* tetragonal bismuth oxychloride: PBE+D3(BJ) highest Γ-point phonon frequency of the simulation cell 489.6 cm-1
* TiVMnCo (space group P4mm): PET-OMat-S (machine-learned potential) lowest optical phonon frequency at Γ (imaginary shown as negative) 153.1 cm-1
* ScGaO$_3$ (space group R32): HSE computed band-gap energy 5.67 eV
* ZnSnCTe (space group R3m), (11-20) surface, 3.8-Å-thick slab: PET-MAD-S 1.6 (machine-learned potential) surface formation energy 0.22 J m-2
* delta-gallium selenide, sheet, 2 layers thick: PBE+D3(BJ) ionization energy 5.46 eV [experimental value: GaSe (P-6m2): ionisation energy = 5.4 eV (ultraviolet photoemission in ultrahigh vacuum)]
* NbWS$_2$Se$_2$ (space group P3m1), neutral selenium vacancy (V$_\text{Se}$) (next to 3 W), supercell of 24 atoms: optB88-vdW mean density of states in a window of roughly ±0.4 eV centred on E$_F$ 0.456 states/eV per atom
* PtNiGeSi (space group Pmc2$_1$), (0 1 0) surface, 5.9-Å-thick slab: MACE-MPA-0 (machine-learned potential) surface formation energy 1.45 J m-2
* beta-TaNO (space group P21/c), Ge substituting for N, 1 in 8: GGA-PBEsol (remark: doubtful: it includes the strain energy of another functional's geometry) ΔE$_{sub}$ 8.08 eV
* thallium fluoride-I, sheet, 1-layer-thick film: HSE06@PBE computed direct band gap 4.618 eV
* GeSi5 (space group P2/m), Al substituting for Ge, 1 in 4: GGA-PBE (remark: doubtful: it includes the strain energy of another functional's geometry) ΔE$_{sub}$ 0.71 eV
* hexagonal lithium phosphide (space group P6$_3$/mmc), (11-20) surface, 8.5-Å-thick slab: HSE06@PBE computed band-gap energy 1.58 eV
* ordered In$_{0.5}$Ga$_{0.5}$S$_{0.5}$Se$_{0.5}$ (space group R3m): r²SCAN+rVV10 orientationally averaged effective hole mass (harmonic average) 0.304 m₀
* ordered Sn$_{0.25}$Ge$_{0.75}$Se$_{0.5}$Te$_{0.5}$ (space group Pm), neutral tin antisite on the tellurium site (Sn$_\text{Te}$) (6-fold site), 32-site supercell, all Δμ = 0 relative to the elemental phases: GGA-PBE formation energy E$_f$ 1.43 eV
* Ti$_2$Ag (space group I4/mmm), ε$_{biaxial}$ = +2%, strain plane (001): GGA-PBEsol mean density of states in a window of roughly ±0.4 eV centred on E$_F$ 0.708 states/eV per atom
* Zr$_2$N (space group P4$_2$/mnm), substitutional carbon on the nitrogen site (C$_\text{N}$), 1 out of 8: LAK (remark: doubtful: it includes the strain energy of another functional's geometry) ΔE$_{sub}$ 1.81 eV
* HfTi3O8 (space group P-4m2): r²SCAN+D3(BJ)-ATM ⟨ε$_∞$⟩ 6.643